DFT results

MACE-MPA-0 (machine-learned potential) run on WTe2 (tungsten(IV) telluride) in Pmn2_1, no. 31 (remark: doubtful: it includes the strain energy of another functional's geometry) finished: enthalpy of formation = -0.13 eV atom⁻¹ [experimental value: formation enthalpy -38 kJ/mol (single crystal, 298.15 K, fluorine combustion calorimetry)]
PBEsol run on Ba2ZrTiO6 in Fm-3m, -2% biaxial strain in the (001) plane finished: mass density = 6.447 g/cc, mean distance to the closest neighbouring atom = 2.138 Å, shortest Zr nearest-neighbour distance = 2.057 Å, distance from Zr to its farthest first-shell neighbor = 2.114 Å, (001) out-of-plane strain = 1.302 %
PBEsol run on K2PdH4 in I4/mmm finished: atomic volume = 18.2 Å³ per atom
PET-OMAD-S+D3(BJ) (machine-learned potential) run on ordered In0.25Ga0.75Se in Cm, no. 8, +0.75% strain applied along the [100] axis finished: atomic volume = 24.1 Å³ per atom
LDA run on NbZr2O6 in P-3m1, no. 164 finished: computed energy band gap = 0.00 eV
PBE0@PBE run on InGaN2 in Cm, +0.8% uniaxial strain along [100] finished: computed direct gap E_g,dir = 1.893 eV [experimental value: In0.5Ga0.5N (alloy, wurtzite, P63mc): band gap 1.75 eV (film, 295 K, optical absorption)]
PBEsol+D3(BJ) run on BiSbTe3, nanosheet finished: E_vac − E_CBM = 4.17 eV
PBEsol run on LiLa2TaO6 in P2_1/c, no. 14 finished: electron effective mass m* = 2.16 m₀
PBEsol run on Pt (platinum) (remark: doubtful) finished: longitudinal wave speed c_L in a polycrystal = 4.211 km/s [experimental value: longitudinal speed of sound 3988 m/s (polycrystal, 293 K)]
PET-OMat-S (machine-learned potential) run on FeAg3 in Pmm2 finished: compression modulus = 97 GPa
PBE run on ordered InTe0.75S0.25 in Cmmm, no. 65, (001)-plane biaxial strain: +1.6%, cell clamped out of plane finished: mean distance to the closest neighbouring atom = 2.962 Å, shortest In nearest-neighbour distance = 2.535 Å, distance from In to its farthest first-shell neighbor = 3.702 Å
LDA run on Fe3Pt2Ni in P4/mmm, no. 123 (remark: not the ground state; doubtful: it includes the strain energy of another functional's geometry) finished: enthalpy of formation = 0.02 eV atom⁻¹
PBE run on TiNiSi2 in P4/mmm, no. 123 finished: atomic volume = 12.9 Å³ per atom
PBE run on MgMnSeTe in Pm, no. 6 finished: highest spin moment of any atom = 4.617 Bohr magnetons
LDA run on ordered NbW0.5Mo0.5Se4 in Imm2, no. 44 (remark: doubtful: it includes the strain energy of another functional's geometry) finished: enthalpy of formation = -0.75 eV atom⁻¹
PBE run on Bi3SbSe6, nanosheet (remark: doubtful) finished: valence band maximum below the vacuum level = 5.83 eV